Calculated properties

Compound; Space group; Case; Method; Remark; Result; expt.
pyrite-type MgSe2; Pa-3; -; r2SCAN+D3(BJ); -; energy of formation -1.02 eV per atom; -
Cu3Ag2Sn; Amm2; -; PET-OMat-S (machine-learned potential); -; volume 15.7 Å³ per atom; -
Pt3AuSi6; R-3m; -; BEEF-vdW; -; energy of formation -0.27 eV per atom; -
Co2PtPd; Pmmm; constrained to the Co2PtCu lattice; DFT-LDA; -; net moment 1.01 μB per atom; -
Sr2RuFeSe6; C2/m; -; HSE12; not the ground state; net moment 0.47 μB per atom; -
Mo4IrCoSi2; P-4m2; -; PBEsol+DMFT; -; "largest lasting moment of a d shell in the paramagnet 0.539 μB; largest instantaneous moment of a d shell 1.727 μB; mass enhancement of the quasiparticles 1.418"; -
C16H22Br6F2As2Sn; P-1; -; r2SCAN+D3(BJ); -; computed smallest direct gap 2.325 eV; -
Bi2Si3O9; P63/m; -; HSE06+D3; -; computed smallest direct gap 5.166 eV; -
Mg3HfTi2Ag6; Cmmm; -2% uniaxial strain along [100]; MS-PBEl; -; net moment 0.28 μB per atom; -
LaSb; P63/mmc; -; PET-OMat-S (machine-learned potential); -; energy relative to the P4/mmm structure -103.6 meV/atom; -
Ge2PN3; P21; -; GGA-PBEsol; -; computed smallest direct gap 1.344 eV; -
C4H20B4Cl2N2O6; P-1; at 0.5 GPa; HSE06+D3; -; volume 9.1 Å³ per atom; -
Ba3V2O8; R-3m; uniaxial [1-100] strain of +1%, laterally clamped; HSE; -; computed band gap 5.32 eV; unstrained Ba3V2O8 (R-3m): band gap 3.57 eV (powder, UV-vis diffuse reflectance)
Ge3Si4C3; Cm; +0.5% equibiaxial strain in (100); GFN1-xTB (tight binding); doubtful: the gap is so narrow that the bands may be crossed or inverted; computed smallest direct gap 0.151 eV; -
CdS; P3m1; -; r²SCAN; -; mean electron mass 0.16 electron masses; CdS (P63mc): electron mass 0.21 m_e (average weighted mass)
B7NP6; I-4m2; under biaxial strain of +3% in the (001) plane, other dimensions fixed; mBJ; -; computed smallest direct gap 1.490 eV; -